Calculated properties

Calculations on orthorhombic MgZnSnO4 (space group Imma, No. 74) (+2.4% equibiaxial strain in (001)) with SevenNet-l3i5 (machine-learned potential) yield a strain energy of 5.541 meV per atom and an average of the two in-plane principal stresses (tension taken as positive) of 3.006 GPa.
With DFT (PBE), we obtain for nickel (Ni) a θD from elastic constants of 482.8 K. In the lab, Ni (Fm-3m) shows a Debye temperature of 450 K (face-centered cubic, calorimetric, low-temperature specific heat).
With r2SCAN+rVV10, we obtain for rhombohedral nickel phosphorus triselenide (NiPSe3) (space group R3, No. 146) (+0.75% equibiaxial strain in (0001)) a volume of 22 Å^3/atom.
With PET-OMat-S (machine-learned potential), we obtain for TlAlPAs (space group R3m) a VRH shear modulus G of 27.57 GPa, a polycrystalline Young's modulus (Hill) of 70.99 GPa, a C11 of 94.65 GPa, a C12 of 36.75 GPa, a C13 of 31.56 GPa and a C33 of 112.8 GPa.
Calculations on trigonal ordered Sn1.5Ge0.5C (space group P3m1, No. 156) with MACE-MPA-0 (machine-learned potential) yield an enthalpy of formation of 0.6 eV atom⁻¹.
Calculations on rutile stannic oxide (+2% equibiaxial strain in (001)) with HSE06@PBE yield a calculated band gap Eg of 2.5 eV. As measured, unstrained SnO2 (P42/mnm) has a band gap of 3.5 eV (approximate).
Calculations on simple cubic bismuth (space group Pm-3m, No. 221) with DFT-LDA yield a N(E) within ~0.4 eV of EF of 0.640 states/eV per atom.
With r2SCAN meta-GGA, we obtain for CaMn2F10 (space group C2) a net magnetization of 0.5 μB per atom.
With DFT (PBE), we obtain for trigonal Sc2AlN3 (space group P-3m1, No. 164) a VRH shear modulus G of 144.0 GPa, a polycrystalline Young's modulus (Hill) of 351.9 GPa, a C11 of 423.8 GPa, a C12 of 120.2 GPa and a C13 of 87.29 GPa.
With DFT (PBE), we obtain for hexagonal Zr2Fe3Ge (space group P63/mmc, No. 194) (spin polarisation off) a volume of 14 Å^3/atom.
With DFT-LDA, we obtain for trigonal InGa2Sb3 (space group P3m1, No. 156) a VRH shear modulus G of 25.80 GPa, a polycrystalline Young's modulus (Hill) of 66.21 GPa, a C11 of 87.48 GPa, a C12 of 32.96 GPa, a C13 of 30.58 GPa and a C33 of 95.31 GPa.
With revPBE, we obtain for wurtzite GaAs (space group P63mc) (-1.5% uniaxial strain along [11-20]) a calculated band gap Eg of 0.0 eV. As measured, unstrained GaAs (sphalerite, F-43m) has a band gap of 1.42 eV (298 K).
With PET-OMat-S (machine-learned potential), we obtain for L10 CoPt (space group P4/mmm) (remark: without LO-TO splitting) a highest Γ-point phonon frequency of 206 cm^-1.
Calculations on L10 FePd (space group P4/mmm) (spins alternating (100) planes) with DFT (PBEsol) yield a crystal density of 10.16 g/cc and a nearest-neighbor distance averaged over all atoms of 2.637 Å.
Calculations on polydymite (trinickel tetrasulfide) (+3% uniaxial deformation along [111]) with rev-vdW-DF2 yield a N(E) within ~0.4 eV of EF of 0.636 states/eV per atom.
Calculations on monoclinic ordered GeS0.25Se0.5Te0.25 (space group Pm, No. 6) (Pm-type order, 22% pairs of dissimilar atoms) with r2SCAN+rVV10 yield a cell length a of 4.551 Å, a lattice constant b of 3.852 Å, a lattice parameter c of 11.04 Å, a crystal density of 5.217 g/cc and a nearest-neighbor distance averaged over all atoms of 2.524 Å.